Calculated properties

Hf<sub>3</sub>Sb [Pm-3n] was studied in DFT-HSE06, where its lowest optical phonon at the zone centre (negative if imaginary) equals 77.82 cm⁻¹. Within DFT-PBEsol, Cs₄ZnSb₂ [#166] is found to have a lowest optical phonon at the zone centre (negative if imaginary) of 21.52 cm⁻¹. In experiments on unstrained SrS (Fm-3m), the volume is 27.27 Å³/atom (diffraction). Within DFT-PBEsol, rock-salt SrS [Fm-3m] (-0.8% uniaxial strain along [111]) is found to have a volume of 26 Å³ per atom. Within PBEsol+D4, GaInAlBAs<sub>4</sub> [Pm] (remark: doubtful: the gap is so narrow that the bands may be inverted) is found to have an electron effective mass of 0.20 electron masses.